Sr2PbO4-type SnCd2O4 was studied in r²SCAN+D4, where its formation enthalpy equals -1.6 eV/atom. Experimentally, TlCl (Pm-3m) has a formation enthalpy of -49.37 kcal/mol (298 K). Within rev-vdW-DF2, the thallium chloride TlCl (space group Pm-3m) is found to have a formation enthalpy of -1.1 eV/atom. In experiments on SnCu3 (phase not stated), the formation enthalpy is -8 kcal/mol (298 K). ε-SnCu3 (space group Cmcm) was studied in r²SCAN0, where its formation enthalpy equals 0.0 eV/atom. When Cr2Ca3Si3O12 (Ia-3d) is measured, the formation enthalpy is -6034.6 kJ/mol (uvarovite, 298 K). uvarovite (Cr2Ca3Si3O12) was studied in r²SCAN+D4, where its formation enthalpy equals -3.1 eV/atom. the europium zinc phosphide EuZn2P2 (space group P-3m1) was studied in r²SCAN+rVV10, where its formation enthalpy equals -0.9 eV/atom. Experiment gives PbO (P4/nmm) a formation enthalpy of -219 kJ/mol, or -1.135 eV/atom (litharge (red), 298.15 K). Within HSEsol, the lead oxide PbO (space group P4/nmm) is found to have a formation enthalpy of -1.1 eV/atom. Experiment gives FeSO4·H2O (C2/c) a formation enthalpy of -1243 kJ/mol for FeH2SO5 (298.15 K, compiled experimental value). Within B3LYP, kieserite-type FeSO4·H2O is found to have a formation enthalpy of -1.4 eV/atom. Within r²SCAN-L, Cu2MgSiS4 (space group Pmn21) is found to have a formation enthalpy of -0.8 eV/atom. the lanthanum rhodium oxide LaRhO3 (space group Pnma) was studied in PBE0, where its formation enthalpy equals -2.3 eV/atom. Within BLYP, the barium gadolinium copper oxide BaGd2CuO5 (space group Pnma) is found to have a formation enthalpy of -2.7 eV/atom. Within BEEF-vdW, NaSmP2S6 (space group P21/c) is found to have a formation enthalpy of -1.0 eV/atom. the strontium bismuth oxide Sr2Bi2O5 (space group Pnma) was studied in GGA-PBEsol, where its formation enthalpy equals -2.0 eV/atom. In experiments on PbBr2 (Pnma), the formation enthalpy is -278.7 kJ/mol (standard enthalpy quoted from a thermochemical table). cotunnite-type PbBr2 (space group Pnma) (on the r2SCAN+rVV10 structure) was studied in RPA, where its formation enthalpy equals -1.1 eV/atom. the cesium copper iodide CsCu2I3 (space group Cmcm) was studied in PBE+D3, where its formation enthalpy equals -0.6 eV/atom. Experimentally, AgCl (Fm-3m) has a formation enthalpy of -127.1 kJ/mol (298 K). Within vdW-DF3-opt2, B1 AgCl is found to have a formation enthalpy of -0.6 eV/atom. Experiment gives NbNaO3 (Pbcm) a formation enthalpy of -1287 kJ/mol, or -2.668 eV/atom (orthorhombic, 298 K). Within B3LYP, antiferroelectric orthorhombic NbNaO3 (space group Pbcm) is found to have a formation enthalpy of -2.8 eV/atom.